| Formula | Symmetry | System | Functional | Remark | Cell volume per atom [Å³/atom] | experiment |
|---|---|---|---|---|---|---|
| LiCrS2 | C2/m | at 6 GPa | PET-OMat-S (machine-learned potential) | doubtful | 14.6 | LiCrS2 (P-3m1) at ambient pressure: volume 15.57 Å³/atom (diffraction) |
| In$_3$Ga$_2$P$_4$As | I$\bar{4}$m2 | at 3 GPa | GGA-PBEsol | - | 22.8 | - |
| C$_{13}$H$_{12}$N$_2$O$_2$ | P$\bar{1}$ | biaxially strained by +0.8% in the (001) plane | rVV10 | - | 9.2 | unstrained C13H12N2O2 (P-1): volume 10.06 Å³/atom (298 K, diffraction) |
| In$_2$SeS | R3m | - | rev-vdW-DF2 | - | 28.2 | - |
| Rb$_2$TiWN$_4$ | I$\bar{4}$ | biaxially strained by +2% in the (001) plane | PET-OMat-S (machine-learned potential) | - | 19.6 | - |
| HfZrB | P2/m | +0.8% biaxial strain in the (001) plane | MACE-MPA-0 (machine-learned potential) | - | 16.8 | - |
| C$_2$BiO$_3$ | C2/m | - | DFT-LDA | - | 13.2 | - |
| Ta$_3$Si | I$\bar{4}$ | - | r²SCAN+SOC | - | 16.8 | - |
| Pt$_2$NiAg$_3$ | C2/m | - | r2SCAN meta-GGA | - | 15.3 | - |
| Cd$_2$Zn$_3$Se$_5$ | I$\bar{4}$m2 | biaxially strained by +2.4% in the (001) plane | SevenNet-0 (machine-learned potential) | - | 26.4 | - |
| Mg$_3$CdHf$_4$Co$_6$ | Pm | - | rVV10 | - | 16.6 | - |
| Ir$_3$Ge$_4$ | R$\bar{3}$m | - | GGA-PBEsol | - | 16.5 | - |
| 9R-barium ruthenate | R$\bar{3}$m | biaxially strained by +1% in the (0001) plane | r2SCAN meta-GGA | - | 13.9 | unstrained BaRuO3 (R-3m): volume 13.78 Å³/atom (diffraction) |
| Hg5Se4Te | R3m | -3% biaxial strain in the (0001) plane | Stillinger-Weber (force field) | - | 28.2 | - |
| Zr$_2$NiRu | Pmc2$_1$ | - | MACE-MPA-0 (machine-learned potential) | - | 17.5 | - |
| ZrPd$_5$Ga | P4/mmm | - | HSE06 hybrid DFT | - | 16.1 | - |
| copper aluminate (CuAl$_2$O$_4$) | Fd$\bar{3}$m | ε_[001] = -0.5%, uniaxial | CHGNet 0.3.0 (machine-learned potential) | - | 9.7 | unstrained CuAl2O4 (Fd-3m): volume 9.33 Å³/atom (diffraction) |
| InGa7Te2Se6 | P3m1 | at 4 GPa | r²SCAN+D3(BJ) | - | 24.1 | - |
| C$_{18}$H$_{12}$Br$_4$ | P$\bar{1}$ | at 2 GPa | HSE06+D3(BJ) | - | 11.1 | - |
| FeCu$_{12}$In$_3$ | P4/mmm | - | GGA-PBEsol | - | 13.1 | - |
| Nb$_5$CoSi$_2$ | P$\bar{4}$m2 | - | GGA-PBEsol | - | 15.3 | - |
| Zn$_2$VSe$_4$ | I$\bar{4}$ | biaxially strained by +1.2% in the (001) plane | r2SCAN meta-GGA | - | 24.5 | - |
| Ta$_3$Nb$_7$ | C2/m | biaxially strained by +0.5% in the (010) plane | PET-MAD-S 1.6 (machine-learned potential) | - | 18.3 | - |
| GdAg2In | P4/mmm | P4/mmm order with 33% unlike pairs | PET-OMat-S (machine-learned potential) | - | 23.3 | GdAg2In (Fm-3m): volume 21.12 Å³/atom (diffraction) |
| CaFeRhP2 | F222 | F222 order | r2SCAN meta-GGA | - | 15.0 | - |
| Zr$_2$V$_2$B$_3$ | C2/m | - | r2SCAN meta-GGA | - | 13.7 | - |
| Co$_3$Al$_4$ | I4/mmm | - | rVV10 | - | 12.8 | - |
| LiBi$_2$NbO$_6$ | P2$_1$/c | - | r2SCAN meta-GGA | - | 12.8 | - |
| Ag$_3$Cu$_2$NiIn$_2$ | R3m | - | GGA-PBEsol | - | 15.6 | - |
| Hg$_6$S$_2$SeTe$_3$ | P3m1 | - | SevenNet-l3i5 (machine-learned potential) | - | 32.7 | - |
| magnesium tantalate (MgTa$_2$O$_6$) | P4$_2$/mnm | ε_[110] = +1.5%, uniaxial | PET-OMat-S (machine-learned potential) | - | 11.9 | unstrained MgTa2O6 (P42/mnm): volume 11.38 Å³/atom (diffraction) |
| Ir$_7$Ni | Fm$\bar{3}$m | - | SCAN+rVV10 | - | 13.3 | - |